1. Nb₃Hf₃C₂N₄ [C2/m, monoclinic], C2/m configuration, 33% heteroatomic pairs: DFT (PBEsol) DOS near EF (about ±0.4 eV) 0.340 states/eV per atom, ΔE relative to the C2/m ordered structure (50% unlike pairs) 5.125 meV per atom
2. WRe3S4Te4 [P3m1]: optB88-vdW DOS near EF (about ±0.4 eV) 0.591 states/eV per atom
3. Al₂FeLa₃O₉ [P4/mmm, tetragonal], (110) biaxial strain, ε = +2%: DFT (PBEsol) DOS near EF (about ±0.4 eV) 0.184 states/eV per atom, spin polarization ratio near the Fermi energy -54.90 %, E_strain 10.49 meV per atom, mean biaxial stress (tension positive) 7.854 GPa
4. Ti₄S₃SeTe₄ [P3m1, trigonal]: rev-vdW-DF2 DOS near EF (about ±0.4 eV) 0.442 states/eV per atom
5. W₃GeO₈ [Pmmm, orthorhombic]: DFT-LDA DOS near EF (about ±0.4 eV) 0.400 states/eV per atom
6. ReMo₃S₈ [Pmm2, orthorhombic], (010) biaxial strain, ε = -1%: PBE+D3(BJ) DOS near EF (about ±0.4 eV) 0.232 states/eV per atom, E_strain 2.519 meV per atom, mean biaxial stress (tension positive) -2.435 GPa
7. Mn2GaAl [Pmmm], spins alternating (100) planes: DFT-LDA DOS near EF (about ±0.4 eV) 0.915 states/eV per atom, highest spin moment of any atom 2.821 Bohr magnetons
8. MnB₂ (manganese diboride) [P6/mmm, hexagonal], (0001) biaxial strain, ε = +3%: DFT-LDA DOS near EF (about ±0.4 eV) 0.221 states/eV per atom, highest spin moment of any atom 2.499 Bohr magnetons; vs experiment: unstrained MnB2 (P6/mmm): ordered moment = 2.6 μB (for Mn, 77 K)
9. Pb₃PSb [P2, monoclinic], ordered, space group P2: DFT (PBEsol) DOS near EF (about ±0.4 eV) 0.377 states/eV per atom, configurational energy (Pmm2 ordering taken as zero) 12.02 meV per atom
10. Al₃Ga₃N₄As₂ [Pmm2, orthorhombic], +2% [010] uniaxial strain, lateral dimensions fixed: DFT (PBEsol) DOS near EF (about ±0.4 eV) 0.141 states/eV per atom, E_strain 2.787 meV per atom, stress along the uniaxial loading direction (positive for tension) 3.171 GPa
11. B2 ZnMn: DFT (PBE) (remark: doubtful: the average over energy may be far from the value at the Fermi level itself, and can even change the other way) DOS near EF (about ±0.4 eV) 0.608 states/eV per atom
12. Si₃C₂Ge [Cmc2₁, orthorhombic]: DFT (PBE) (remark: doubtful) DOS near EF (about ±0.4 eV) 0.188 states/eV per atom
13. Sb₂Ba₂CuO₆ [I4/mmm, tetragonal]: vdW-DF-C09 DOS near EF (about ±0.4 eV) 0.161 states/eV per atom
14. Ru₂Pt₂GeSi [R3m, rhombohedral]: DFT (PBE) DOS near EF (about ±0.4 eV) 0.743 states/eV per atom
15. tetragonal cerium orthovanadate [I4₁/amd, tetragonal]: r2SCAN meta-GGA (remark: doubtful) DOS near EF (about ±0.4 eV) 0.599 states/eV per atom, spin polarization ratio near the Fermi energy 91.85 %
16. MoPtSe₃Te [P3m1, trigonal]: DFT-LDA DOS near EF (about ±0.4 eV) 0.337 states/eV per atom
17. xifengite (Fe₅Si₃): r2SCAN meta-GGA DOS near EF (about ±0.4 eV) 0.659 states/eV per atom, spin polarization ratio near the Fermi energy -59.21 %, highest spin moment of any atom 2.272 Bohr magnetons; vs experiment: ordered moment = 1.05 μB (D8_8 (Mn5Si3 type), for Fe, 0 K, 4d site)
18. TiV3O8 [P2/m], at 15 GPa: vdW-DF-C09 DOS near EF (about ±0.4 eV) 0.460 states/eV per atom, spin polarization ratio near the Fermi energy 74.75 %, highest spin moment of any atom 1.111 Bohr magnetons
19. Pb₄Hg₃InNa₈ [P6̄m2, hexagonal], +3% equibiaxial strain in (0001), other strain components zero: r2SCAN meta-GGA DOS near EF (about ±0.4 eV) 0.288 states/eV per atom
20. VMo₂WS₈ [Imm2, orthorhombic]: rev-vdW-DF2 DOS near EF (about ±0.4 eV) 0.284 states/eV per atom
21. WFe₂ Laves phase: DFT (PBEsol) (remark: doubtful) DOS near EF (about ±0.4 eV) 1.168 states/eV per atom, spin polarization ratio near the Fermi energy 6.57 %, highest spin moment of any atom 1.023 Bohr magnetons
22. IrRh2Al3 [C2/m], -3.6% biaxial strain in the (001) plane, other dimensions held: DFT (PBEsol) (remark: doubtful: the average over energy may be far from the value at the Fermi level itself, and can even change the other way) DOS near EF (about ±0.4 eV) 0.253 states/eV per atom
23. C14 Laves phase Fe₂Ti, (0001) biaxial strain, ε = -2.4%: WC DOS near EF (about ±0.4 eV) 1.204 states/eV per atom, spin polarization ratio near the Fermi energy -2.34 %, highest spin moment of any atom 0.659 Bohr magnetons; vs experiment: Fe2Ti (P63/mmc): ordered moment = 1.4 μB (for Fe, the largest, on the 6h site, at 4 K)
24. In (indium metal) [I4/mmm, tetragonal]: DFT (PBE) DOS near EF (about ±0.4 eV) 0.460 states/eV per atom